| Crystal | Symmetry | System | Theory | Remark | Result | experiment |
|---|---|---|---|---|---|---|
| cubic BaTiO3 | Pm-3m | - | PBE0 | - | calculated band gap Eg 3.86 eV | band gap 3.41 eV (thermal gap from high-temperature equilibrium conductivity (above 600 C), conductivity minimum vs PO2) |
| Pb4PtO6 | No. 167 | - | DFT (r2SCAN) | - | electron band mass 0.40 m_0 | - |
| BaAl2HfO6 | P4/mmm | at 7.5 GPa | optB86b-vdW | doubtful | mh* (harmonic average over directions) 1.839 m_0 | - |
| HfV2C2Si | No. 156 | ε_biax = -3.6% in the (0001) plane | PET-OMat-S (machine-learned potential) | - | volume per atom 11.6 Å³/atom | - |
| CoAgCuPd | No. 156 | ε_biax = +0.8% in the (0001) plane | DFT-PBEsol | - | calculated band gap Eg 0.00 eV | - |
| Ga7AlP3As5 | No. 8 | - | PBE+D3(BJ) | - | mh* (harmonic average over directions) 0.125 m_0 | - |
| PdAuSn8 | C222 | -1.6% biaxial strain in the (010) plane | DFT-PBEsol | - | volume per atom 23.8 Å³/atom | - |
| HFeO2 | No. 2 | external pressure of 2 GPa | DFT-PBEsol | - | volume per atom 8.5 Å³/atom | HFeO2 (Cmc21) at ambient pressure: volume 9.32 Å³/atom (diffraction) |
| Au3Ag5 | No. 6 | - | SevenNet-0 (machine-learned potential) | - | volume per atom 18.1 Å³/atom | - |
| Mg2GeZn2O5 | No. 160 | - | PW91 | - | mh* (harmonic average over directions) 4.073 m_0 | - |
| SiSn | No. 216 | - | SevenNet-l3i5 (machine-learned potential) | - | volume per atom 27.9 Å³/atom | - |
| KCO2 | No. 55 | - | revPBE | - | electron band mass 1.66 m_0 | - |
| Mg6ZnO7 | R-3m | +1.6% uniaxial strain along [0001] | DFT-PBE | - | electron band mass 0.42 m_0 | - |
| sigma-Ni2P2O7 | - | ε_biax = +2% in the (001) plane | DFT-PBEsol | not the ground state; doubtful | calculated band gap Eg 0.90 eV | - |
| SrCd2As2 | No. 164 | - | DFT-PBEsol | - | volume per atom 25.1 Å³/atom | - |
| H2YGaO4 | No. 6 | ε_biax = -1% in the (001) plane | DFT-PBE | - | cell parameter a 4.637 Å; unit-cell parameter b 3.252 Å; lattice constant c 5.233 Å; mass density 4.729 g cm⁻³; average nearest-neighbor distance 1.433 Å; shortest H nearest-neighbour distance 1.017 Å | - |
| Pb3Hf2TiO9 | No. 123 | - | SevenNet-l3i5 (machine-learned potential) | - | volume per atom 13.8 Å³/atom | - |
| rock-salt ScS | Fm-3m | - | DFT-PBE | - | volume per atom 17.7 Å³/atom | volume 17.23 Å³/atom (diffraction) |
| MgZnO2 | No. 156 | - | GW (G₀W₀@PBE) | - | calculated lowest direct bandgap 3.384 eV | MgZnO2 (alloy, P63mc): band gap 4.5 eV (film) |
| InBBi2 | R3m | - | DFT-PBEsol | - | mass density 8.540 g cm⁻³; average nearest-neighbor distance 2.533 Å; cell parameter a 3.618 Å; lattice constant c 27.97 Å; average first-shell bond length around the Bi site 2.317 Å | - |
| w-BAs | - | +2% biaxial strain parallel to (0001), zero out-of-plane strain | WC | - | ΔE vs. the undeformed cell 11.98 meV/atom; mean in-plane normal stress in the tension-positive convention 7.149 GPa | - |
| GaAlNP | No. 156 | [11-20] axis strained uniaxially by -1.2% | PET-OMat-S (machine-learned potential) | - | volume per atom 15.8 Å³/atom | - |
| TiCu | No. 187 | ε_biax = -1.6% in the (0001) plane | EAM (force field) | doubtful: it relaxed to a cell whose proportions differ from the given one's by over 8%; without LO-TO splitting | top zone-centre optical mode 284 1/cm | - |
| Ga3Al2P4As | No. 160 | - | DFT-PBE | - | cell parameter a 3.926 Å; lattice constant c 48.09 Å; mass density 3.584 g cm⁻³; average nearest-neighbor distance 2.393 Å | - |